CaAl₂Si₆O₁₆ (#1), point defect V_{O}×
functional: r2SCAN meta-GGA
vacancy-induced Δμ_tot: 0.00 Bohr magnetons

Cu₁₂Nb₃SbTe₁₆ (#160), spin polarization neglected
functional: HSEsol
ΔHf: -0.29 eV atom⁻¹

(001)-oriented Cu₂HgSnTeSe₃ surface (#8)
functional: r²SCAN+rVV10
surface formation energy: 0.41 J m-2

Ba4Sb3 (I-43d)
functional: r²SCAN+rVV10
magnetic moment: 0.00 μB/atom

ScGaO₃ (#12)
functional: r²SCAN+rVV10
energy separation to the next conduction band at the CBM: 0.57 eV
minimum energy spacing between the highest and second-highest valence bands near the band edge: 0.21 eV
mh* along the lightest direction: 1.40 m_e
largest principal effective mass of holes: 9.64 m_e
splitting between the spin-up and spin-down valence band maxima: 0.00 eV
separation ΔE between the top valence band and the next lower band at the hole band edge: 0.27 eV

Tb3Cu2Ge4 (C2/m), (001) surface
functional: r2SCAN meta-GGA
remark: on (001), O next to Tb, H to Ge and Tb
r2SCAN activation energy for dissociation of adsorbed H₂O: 0.45 eV
r2SCAN saddle-point energy for H₂O dissociation: -0.535 eV

Co(SCN)₂ (#12)
functional: r²SCAN+U
max. atomic moment: 2.49 Bohr magnetons
μ_0M_s: 0.00 T
E(lowest non-FM order) − E(FM): -3 meV per magnetic atom
observed: ordered moment 3.02 μB (for Co, 1.5 K, neutron powder diffraction)

La2AgAl3 (R-3m)
functional: r2SCAN meta-GGA
calculated bandgap: 0.00 eV

Cd₂OTe (#122), point defect Cdᵢ
functional: the study of a defect (r²SCAN, against HSE06's band edges)
defect formation energy E_f (EF at midgap, most favorable chemical potentials): -0.04 eV
interstitial formation energy at mid-gap (elemental reference): -0.04 eV

ordered Cd₀.₂₅Zn₀.₇₅Se (#215)
functional: HSE06 hybrid DFT
calculated bandgap: 2.11 eV
observed: Cd0.25Zn0.75Se (alloy, F-43m): band gap 2.46 eV (film, 15 K, photoluminescence)

Ca₇Sn₁₆TcO₃₂ (#8)
functional: r2SCAN meta-GGA
density: 5.40 g cm⁻³
cohesive energy: 4.90 eV atom⁻¹

Rh3InSnSe2 (R-3m)
functional: r²SCAN+rVV10
G: 58 GPa
Young's modulus: 149 GPa

Al₂GeSe (#122)
functional: r²SCAN+rVV10
ΔHf: -0.42 eV atom⁻¹

Co₂VAl (#225)
functional: r2SCAN meta-GGA
ΔHf: -0.44 eV atom⁻¹

(NO₂)₈NbSb₇F₄₈ (#71)
functional: HSE06 hybrid DFT
calculated electronic band gap Eg with SOC included: 5.74 eV

Ba3Ga4O9 (P-1)
functional: r2SCAN meta-GGA
magnetic moment: 0.00 μB/atom